Calculated properties

With PBEsol, we obtain for RbSi (space group P-62m) a theoretical band gap of 1.05 eV.
With r²SCAN, we obtain for AgAuRb2Te2 (space group C2/m) a lowest optical phonon at the zone centre (negative if imaginary) of 12.19 cm⁻¹, a mean electronic relative permittivity of 4.577 and a long-wavelength refractive index (mean over directions) of 2.139.
With r²SCAN, we obtain for MgZn3STe3 (space group Pmm2) a highest zone-centre vibration of the computed cell of 285.7 cm⁻¹.
With PBEsol, we obtain for CdGe2Ir2 (space group I4/mmm) a volume of 17.2 Å³/atom.
With r²SCAN, we obtain for rutile O2Sn (space group P4_2/mnm) ((100)-plane biaxial strain: +1%) a lattice constant c of 3.240 Å, a density of 6.820 g/cm³, a mean distance to the nearest neighbour of 2.062 Å, a shortest distance from O to its first shell of neighbours of 2.062 Å, a longest distance from O to its first shell of neighbours of 2.080 Å and a strain normal to the (100) plane of -1.264 %. When unstrained O2Sn (cassiterite, P42/mnm) is measured, the density is 6.95 g/cm³ (single crystal). When unstrained O2Sn (tetragonal, P42/mnm) is measured, a = 4.737, c = 3.186 Å.
With HSE06, we obtain for MoWAl4 (space group Cmmm) a theoretical band gap of 0.00 eV.
Calculations on Y2SiMoO8 (space group I-4) (+2.4% biaxial strain in the (001) plane, other dimensions held) with r2SCAN+D3(BJ)-ATM yield a theoretical band gap of 2.56 eV.
With optB88-vdW, we obtain for Hf2S5SeTi (space group Cm) a hole mass (harmonic mean over directions) of 0.306 m_e.
Calculations on Zn2Al (space group Cmcm) with HSE06 yield a theoretical band gap of 0.00 eV.
With LDA, we obtain for PtS2Se4Zr2 (space group P3m1) (remark: doubtful: it includes the strain energy of another functional's geometry) an energy of formation of -1.09 eV/atom.
With rev-vdW-DF2, we obtain for Ca2SnO4 (space group Imma) a volume of 15.2 Å³/atom. When Ca2SnO4 (Pbam) is measured, the volume is 13.02 Å³/atom (diffraction).
With r2SCAN+D3(BJ), we obtain for Al4S3Se3 (space group Cm) (-1% [001] uniaxial strain) a longest distance from S to its first shell of neighbours of 2.370 Å and a mean transverse strain of 0.239 %.
Calculations on SiO2 (space group C2) with r²SCAN (remark: without LO-TO splitting) yield a top optical phonon of 1220 cm-1. When SiO2 (P42/mnm) is measured, the highest zone-centre phonon is 966.2 cm⁻¹ (Raman).
With PET-OMAD-S+D3(BJ) (machine-learned potential), we obtain for Mg2Zn3STe4 (space group R3m) a shear modulus (Hill average) of 17.01 GPa, a Young's modulus (Hill average) of 45.71 GPa, an elastic constant C11 of 74.28 GPa, an elastic constant C12 of 33.90 GPa, an elastic constant C13 of 32.41 GPa and an elastic constant C33 of 94.13 GPa.
With PBEsol, we obtain for C2HfTi (space group Pmmn) (keeping the HfZrC2 lattice) a phonon-limited resistivity at 300 K of 30.5 μΩ cm.
Calculations on VW (space group Cmme) with LDA yield a density of states within about 0.2 eV of the Fermi level of 0.761 states/eV per atom and a mean Fermi velocity of 5.102 10⁵ m/s.
Calculations on Bi4Ga7P2Sb (space group R3m) with r2SCAN+rVV10 yield a density of states within about 0.4 eV of the Fermi level of 0.080 states/eV per atom.
With PBEsol, we obtain for AgGaPt2 (space group I4/mmm) (remark: doubtful: the cell is unstable against strain in DFT) an elastic constant C11 of 203.9 GPa, an elastic constant C12 of 226.2 GPa, an elastic constant C13 of 178.8 GPa, an elastic constant C33 of 247.4 GPa and an elastic constant C44 of 59.69 GPa.
With PBEsol, we obtain for ILi6O5P (space group F-43m) a Poisson's ratio (Hill average) of 0.249, a longitudinal speed of sound in a polycrystal of 5.904 km/s, a transverse speed of sound in a polycrystal of 3.414 km/s and an elastic Debye temperature of 501.9 K.
With HISS, we obtain for Ru3Zn (space group P-6m2) a volume of 13.2 Å³/atom.
With PET-OMAD-S (machine-learned potential), we obtain for Ag2BePbSeTe3 (space group P1) a bulk modulus of 45 GPa.
With HSE06, we obtain for La2Ge2Te (space group R-3m) a volume of 27.9 Å³/atom.
With LDA, we obtain for AlAs4Ga2In (space group R3m) a volume of 23.6 Å³/atom.
Calculations on In2Ga2S3Te (space group P3m1) with HISS+SOC yield a theoretical band gap of 1.06 eV.
Calculations on CuGa3Sr2 (space group P-6m2) with r²SCAN yield a resistivity times mean free path, ρλ (along c) of 42.64 10⁻¹⁶ Ω m².
With HSE06, we obtain for MnCrB2 (space group Amm2) a lowest optical phonon at the zone centre (negative if imaginary) of 200.4 cm⁻¹.
Calculations on K2Cd2STe2 (space group C2/m) with PBEsol yield a mean electron mass of 0.18 m_e.
Calculations on F6FeNO2 (space group Cmmm) (P = 6 GPa) with LDA yield a largest spin moment on one atom of 2.233 μB.
Calculations on Mg5Sb4Sr (space group P-3m1) with rMS-RPBEl yield a theoretical band gap of 0.54 eV.
With HSE06, we obtain for Ga2O3 (space group Pbcn) ((100)-plane biaxial strain: -1%) a theoretical smallest direct gap of 4.619 eV. In experiments on unstrained Ga2O3 (β, C2/m), the smallest direct gap is 4.9 eV (ARPES).
With PBEsol, we obtain for Y2Ge (space group R-3m) a density of states within about 0.2 eV of the Fermi level of 1.116 states/eV per atom and a mean Fermi velocity of 2.377 10⁵ m/s.
Calculations on cristobalite-type GeO2 (space group P4_12_12) with HSE06 (remark: without LO-TO splitting) yield a top optical phonon of 979 cm-1. Experiment gives GeO2 (rutile, P42/mnm) a highest zone-centre phonon of 870 cm⁻¹ (B2g Raman).